First-principles data

compound & symmetry & functional & remark & result & observed \\
\hline
MnBr$_{2}$ & P$\bar{3}$m1 & r2SCAN+U+rVV10 & - & unit-cell edge length a 3.861 Å; lattice parameter c 6.243 Å & a = 3.868 Å (CdI2 type) \\
GdPd & Cmcm & RPBE & - & unit-cell edge length a 3.852 Å; unit-cell edge length b 10.861 Å; lattice parameter c 4.604 Å & a = 3.736, b = 10.55, c = 4.548 Å (diffraction, on the paper's own axes) \\
wurtz-stannite AgCd$_{2}$GaS$_{4}$ & - & LDA & - & unit-cell edge length a 7.958 Å; unit-cell edge length b 6.805 Å; lattice parameter c 6.507 Å & a = 8.139, b = 6.939, c = 6.601 Å (293 K, diffraction, on the paper's own axes) \\
ZrI$_{3}$ & Pmmn & B3LYP & it relaxed far from the starting structure & unit-cell edge length a 6.860 Å; unit-cell edge length b 21.197 Å; lattice parameter c 12.263 Å & a = 6.679, b = 12.594, c = 7.292 Å (293 K, diffraction, on the paper's own axes) \\
CrC$_{6}$O$_{6}$ & Pnma & vdW-DF3-opt2 & - & unit-cell edge length a 11.405 Å; unit-cell edge length b 10.831 Å; lattice parameter c 6.150 Å & a = 11.769, b = 11.092, c = 6.332 Å (diffraction, on the paper's own axes) \\
K$_{2}$Ce(PO$_{4}$)$_{2}$ & I4$_{1}$/amd & HSE06+D3 & - & unit-cell edge length a 6.786 Å; lattice parameter c 17.513 Å & a = 7.032, c = 16.68 Å (diffraction) \\
demicheleite-(Br) (BiSBr) & Pnma & BEEF-vdW & - & unit-cell edge length a 8.604 Å; unit-cell edge length b 4.136 Å; lattice parameter c 10.527 Å & a = 8.155, b = 4.064, c = 9.86 Å (powder X-ray diffraction, on the paper's own axes) \\
As$_2$K$_3$S$_8$Sm & C2/c & AM05 & - & unit-cell edge length a 10.482 Å; unit-cell edge length b 19.315 Å; lattice parameter c 9.092 Å; angle β between lattice vectors a and c 118.36 ° & - \\
GdScS3 & Pnma & LDA & - & unit-cell edge length a 6.962 Å; unit-cell edge length b 9.263 Å; lattice parameter c 6.232 Å & a = 7.036, b = 9.457, c = 6.383 Å (diffraction, on the paper's own axes) \\
pyrochlore-type La$_{2}$Zr$_{2}$O$_{7}$ & - & revPBE+D3 & - & unit-cell edge length a 10.797 Å & a = 10.793 Å (298 K) \\
α-Zr & P63/mmc & B3LYP & - & unit-cell edge length a 3.274 Å; lattice parameter c 5.182 Å & a = 3.229, c = 5.141 Å (hcp) \\
EuF$_{3}$ & Pnma & PBE0 & - & unit-cell edge length a 6.634 Å; unit-cell edge length b 7.029 Å; lattice parameter c 4.402 Å & a = 6.623, b = 7.018, c = 4.396 Å (293 K, X-ray diffraction, on the paper's own axes) \\
rock-salt LuN & - & HSE06 & - & unit-cell edge length a 4.758 Å & a = 4.766 Å (rock-salt) \\
Rb$_{2}$Cu$_{2}$TiS$_{4}$ & P4$_{2}$/mcm & BEEF-vdW & - & unit-cell edge length a 5.692 Å; lattice parameter c 13.513 Å & a = 5.605, c = 13.154 Å (153 K, X-ray diffraction) \\
K$_{2}$SiO$_{3}$ & P2$_{1}$/c & AM05 & it relaxed far from the starting structure & unit-cell edge length a 6.267 Å; unit-cell edge length b 13.283 Å; lattice parameter c 15.818 Å; angle β between lattice vectors a and c 108.20 ° & - \\
crocoite (PbCrO$_{4}$) & - & optB88-vdW & - & unit-cell edge length a 6.844 Å; unit-cell edge length b 7.468 Å; lattice parameter c 8.765 Å; angle β between lattice vectors a and c 127.34 ° & b = 7.41, c = 6.779 Å (monazite-type monoclinic, 300 K, P21/n setting, powder XRD, on the paper's own axes) \\